DFT results

Q: What does r²SCAN+D3(BJ) give for MgCdZn2Te4 in #38?
A: The hole mass (harmonic mean over directions) is 0.283 m_e.

Task: estimate the r2SCAN meta-GGA result for CdZn2S2Te in #44.
Answer: electron effective mass 0.14 electron masses

When MgO (rocksalt, Fm-3m) is measured, the band gap is 7.5 eV (approximate value).
Q: What does WC give for B4 MgO?
A: The calculated smallest direct gap is 3.427 eV.

Q: What does r2SCAN meta-GGA give for V3Cr in #225?
A: The volume is 12.7 Å³ per atom.

Q: What does rVV10 give for Gd2In2Se5S in Cm?
A: The shear modulus (Hill average) is 15.20 GPa, the Young's modulus (Hill average) is 40.11 GPa, the largest spin moment on one atom is 6.939 μB and the Poisson's ratio (Hill average) is 0.319.

As measured, unstrained ZnO (P63mc) has a volume of 11.90 Å³/atom (298 K, diffraction).
Q: What does rSCAN give for B3 ZnO (-2.4% uniaxial strain parallel to [001])?
A: The volume is 11.8 Å³ per atom.

Q: What does MACE-MPA-0+D3(BJ) (machine-learned potential) give for MgHg2Zn3Se6 in P3m1?
A: The elastic constant C44 is 12.85 GPa, the Poisson's ratio (Hill average) is 0.365, the longitudinal speed of sound in a polycrystal is 3.559 km/s, the transverse speed of sound in a polycrystal is 1.640 km/s and the elastic Debye temperature is 186.9 K.

Q: What does HSE06 hybrid DFT give for BaSrH3I in #12 (same cell size and shape as BaSrH3Br)?
A: The calculated band gap is 2.99 eV.

Task: estimate the GGA-PBEsol result for rocksalt HgSe in #225.
Answer: density of states within about 0.4 eV of the Fermi level 0.441 states/eV per atom and highest zone-centre vibration of the computed cell 162.2 cm⁻¹

Q: What does r2SCAN meta-GGA give for MnFeAl2 in #123 (-1% isotropic strain within the (100) plane) (remark: without LO-TO splitting)?
A: The highest zone-center phonon is 334 cm⁻¹.

Q: What does MACE-MPA-0 (machine-learned potential) give for ScZrNi4Ga2 in #187?
A: The elastic constant C44 is 54.87 GPa, the Poisson's ratio (Hill average) is 0.308, the longitudinal speed of sound in a polycrystal is 5.399 km/s, the transverse speed of sound in a polycrystal is 2.842 km/s and the elastic Debye temperature is 386.3 K.

Task: estimate the r2SCAN meta-GGA result for HfMo2N2 in #71.
Answer: density of states within about 0.2 eV of the Fermi level 0.438 states/eV per atom, Drude plasma energy (mean over directions) 4.394 eV and resistivity times mean free path, ρλ (mean over directions) 11.91 10⁻¹⁶ Ω m²